Computed values

We ran MACE-MPA-0 (machine-learned potential) on Os2Ru2GeSn3 (space group P1, no. 1) and found that its formation energy per atom is 0.08 eV atom⁻¹.
When the neutral oxygen vacancy (VO) in ordered Hf0.5Zr0.5O2 (space group I4_1/a, no. 88) (24-atom cell, chemical potentials of the pure elements) is calculated with DFT (LDA), the formation enthalpy is 6.66 eV.
Measurements on ZnCl2 (P21/c) find a volume of 25.10 Å³/atom (diffraction). We ran vdW-DF-cx on zinc chloride (space group P4_2/nmc, no. 137) and found that its mean atomic volume is 24.5 Å3/atom.
When bulk ZnS (β, F-43m) is measured, the band gap is 3.54 eV (300 K). When a (11-20)-oriented surface of 15R-zinc sulfide (film 5.8 angstroms in thickness) is calculated with DFT (LDA), the calculated E_g (direct) is 2.481 eV.
When the neutral zirconium vacancy (VZr) (site 1 of 4) in HfZr4C2N3 (space group Cm, no. 8) (30-atom cell, chemical potentials of the pure elements) is calculated with rev-vdW-DF2 (remark: doubtful: it includes the strain energy of another functional's geometry), the formation enthalpy is 5.71 eV.
As measured, HfO2 (phase not stated) has a density of 10.2 g/cm³. We ran DFT-PBEsol on t-hafnium oxide and found that its length of lattice vector a is 3.567 Å, its c-axis lattice parameter is 5.166 Å, its mass density is 10.63 g/cm³, its mean NN distance is 2.061 Å and its average nearest-neighbor distance around Hf (CN = 4) is 2.061 Å.
When nitrogen substituting for oxygen (NO) (next to 1 Co and 3 Cr) in CoMgCr4O8 (space group F-43m, no. 216) (N doping level: 6.25%) is calculated with DFT-PBEsol (remark: not the ground state; doubtful: the cell isn't fully relaxed), the total spin moment per cell is 23 μB and the maximum local spin moment is 2.335 μB.
In the lab, bulk CoFe (phase not stated) shows a band gap of 0 eV (metallic, no gap). We ran DFT (LDA) on a (110)-oriented surface of CoFe (space group Pm-3m, no. 221) (film 6.0 angstroms in thickness) and found that its calculated E_gap is 0.00 eV.
We ran PET-OMat-S (machine-learned potential) on CoPd2Ni (space group Cmmm, no. 65) and found that its formation energy per atom is 0.05 eV atom⁻¹.
In the lab, CoPt (P4/mmm) shows an ordered moment of 1.7 μB (for Co, on a powder). When L10 CoPt is calculated with DFT-PBE, the density of states within about 0.2 eV of the Fermi energy is 1.081 states/eV per atom, the average v_F is 3.919 10⁵ m/s, the spin polarisation of the electronic states near the Fermi level is -62.46 % and the maximum local spin moment is 1.826 μB.
We ran DFT-PBEsol on a (100) slab of VReSi4 (~8 Å thick ({001} of the parent tetragonal lattice), outermost Si replaced by Ge) and found that its density of states within about 0.2 eV of the Fermi energy is 0.759 states/eV per atom.
We ran DFT-PBE on neutral antisite magnesium on the aluminum sublattice (MgAl) in T2-MgAl2C2 (30-atom cell, chemical potentials of the pure elements) (remark: doubtful: it includes the strain energy of another functional's geometry) and found that its formation enthalpy is 2.07 eV.
We ran PBE+D3 on the (110) surface of AlSb (space group F-43m) (6.5 Å film) (remark: doubtful: it includes the strain energy of another functional's geometry) and found that its surface energy per unit area is 0.76 J/m2.
We ran DFT (LDA) on CsRbSnI6 (space group F-43m, no. 216) and found that its compression modulus is 24 GPa.
We ran DFT-HSE06 on a (001) slab of indium(I) chloride (approx. thickness 9 Å, Au instead of the outermost In) and found that its ionization potential (IP) is 6.90 eV.
We ran DFT-PBEsol on a (100)-oriented surface of epsilon-Ag3Sn (film 4.8 angstroms in thickness) and found that its surface energy per unit area is 0.79 J/m2.
When CdIn2SeS3 (space group P1, no. 1) is calculated with rSCAN, the average electron effective mass is 0.20 m_0.
We ran DFT-PBE on D022 vanadium trialuminide (remark: doubtful) and found that its density of states within about 0.2 eV of the Fermi energy is 0.210 states/eV per atom.
We ran MACE-MPA-0 (machine-learned potential) on a (100)-oriented surface of SrBiO2Br (space group Cmcm, no. 63) (film 8.8 angstroms in thickness) and found that its surface energy per unit area is 0.91 J/m2.
We ran DFT-PBEsol on silicon substituting for gallium (SiGa) in gallium antimonide (1 out of 16) (remark: doubtful) and found that its substitution energy E_sub is 0.89 eV.
We ran MACE-MPA-0 (machine-learned potential) on the neutral copper vacancy (VCu) in silver copper sulfide (space group Cmcm, no. 63) (24-atom cell, chemical potentials of the pure elements) and found that its formation enthalpy is 0.43 eV.
When a (100)-oriented surface of LaRhSi3 (space group I4mm, no. 107) (film 4.2 angstroms in thickness) is calculated with rev-vdW-DF2, the density of states within about 0.2 eV of the Fermi energy is 0.652 states/eV per atom.
We ran DFT (LDA) on a (100)-oriented surface of titanium monoselenide (space group Pnma, no. 62) (film 6.4 angstroms in thickness) and found that its calculated E_gap is 0.00 eV.
We ran PET-OMAD-S (machine-learned potential) on ZrTiNbN3 (space group Imm2, no. 44) (remark: without LO-TO splitting) and found that its highest Γ-point phonon frequency is 583 cm-1.
When a (010)-oriented surface of Ga5AlP6 (space group Cm, no. 8) (film 5.8 angstroms in thickness) is calculated with HSE06@PBE, the ionization potential (IP) is 5.93 eV.
When quaternary Heusler VFeCoAl (space group F-43m, no. 216) is calculated with DFT-PBEsol, the density of states within about 0.2 eV of the Fermi energy is 0.816 states/eV per atom, the average v_F is 1.683 10⁵ m/s, the spin polarisation of the electronic states near the Fermi level is 78.79 % and the maximum local spin moment is 0.590 μB.
We ran DFT (LDA) on Rh3CuPd2 (space group P-62m, no. 189) and found that its magnetic moment is 0.18 μB per atom.
We ran PET-OMAD-S+D3(BJ) (machine-learned potential) on the neutral selenium vacancy (VSe) (site 1 of 3) in ordered SnS1.25Se0.75 (space group Pm, no. 6) (24-atom cell, chemical potentials of the pure elements) and found that its formation enthalpy is 1.50 eV.
We ran DFT (LDA) on a sheet of Ga2TeSe (space group R3m) (1 layer) and found that its cleavage energy is 0.16 J/m2.
We ran LAK on a (100)-oriented surface of Ag2PdO2 (space group Immm, no. 71) (film 9.2 angstroms in thickness) and found that its work function φ is 4.91 eV.
We ran PBE+D3(BJ) on an atomically thin sheet of rhombohedral bismuth selenide (2 ML) and found that its conduction band minimum below the vacuum level is 5.09 eV.
When SnSiC2 (space group R3m) is calculated with DFT (LDA) (remark: doubtful: it includes the strain energy of another functional's geometry), the formation energy per atom is 0.41 eV atom⁻¹.